We ran HSE06@PBE on ZnMg3Se4 (space group P4/mmm, #123) and found that its calculated min. direct gap is 1.651 eV.
When Hf2SrBaO6 (space group P4/mmm, #123) (ε_biax = +1% in the (001) plane) is calculated with DFT-PBE, the strain perpendicular to the (001) plane is -0.459 %.
We ran hybrid DFT (HSE06) on spinel V3O4 and found that its largest on-site spin moment is 2.270 μ_B.
Measurements on RbBr (Fm-3m) find a volume of 40.65 Å³/atom (diffraction). We ran rSCAN on CsCl-type RbBr (space group Pm-3m, #221) and found that its volume per atom is 35.0 A^3/atom.
We ran HSE06@PBE on TaAg2SbO6 (space group R-3, #148) (shear strain of +3.6% between the [1-100] and [0001] directions) and found that its calculated min. direct gap is 3.422 eV.
When an atomically thin sheet of BiLiBr4 (biaxial strain ε∥ = +1%) is calculated with hybrid DFT (HSE06), the valence band maximum below the vacuum level is 7.61 eV.
We ran PBE+D3(BJ) on VPtSe4 (space group P2/m) and found that its ρ is 7.760 g/cm^3, its average nearest-neighbour interatomic distance is 2.506 Å, its lattice constant a is 5.351 Å, its cell length b is 3.571 Å, its unit-cell parameter c is 6.292 Å and its conventional-cell β is 90.25 deg.
We ran SevenNet-l3i5 (machine-learned potential) on SnHfO4 (space group P2/c, #13) ((010) in-plane biaxial strain of -3.6%, no out-of-plane cell relaxation) and found that its strain energy per atom is 41.76 meV atom⁻¹ and its mean in-plane stress σ∥ (positive = tensile) is -14.02 GPa.
We ran WC on Ta3Co3Ge2Si (space group P-6) and found that its DOS within ~0.2 eV of EF is 0.752 states/eV per atom.
We ran PBE+D3 on In2Si2O7 (space group C2/m, #12) (ε = +2.4% along [100], all other strain components zero) and found that its effective mass of electrons is 0.34 m_e.
Experiment gives unstrained BaPd2As2 (I4/mmm) a band gap of 0 eV (a metal, no gap). When ThCr2Si2-type BaPd2As2 (space group I4/mmm) (+3.6% biaxial strain in the (001) plane) is calculated with revPBE, the calculated E_gap is 0.00 eV.
We ran DFT-PBE on Ta3Nb3Si2 (space group R32) (remark: doubtful: it includes the strain energy of another functional's geometry) and found that its E_form is -0.31 eV atom⁻¹.
When TiZr2Sr3O9 (space group Cmmm, #65) is calculated with PBE0, the calculated E_gap is 4.88 eV.
When CaO (Fm-3m) is measured, the volume is 13.94 Å³/atom (298 K, diffraction). When B1 CaO is calculated with PET-MAD-S 1.6 (machine-learned potential), the volume per atom is 13.8 A^3/atom.
We ran GFN1-xTB (tight binding) on SnSi5 (space group P3m1) (+2.4% shear strain between [0001] and [11-20]) (remark: without LO-TO splitting) and found that its maximum zone-center phonon frequency (no LO-TO splitting) is 467 cm⁻¹.
We ran HSE06@PBE on Al2GaInO6 (space group R3, #146) (ε_biax = +1.6% in the (0001) plane) and found that its calculated E_gap is 4.30 eV.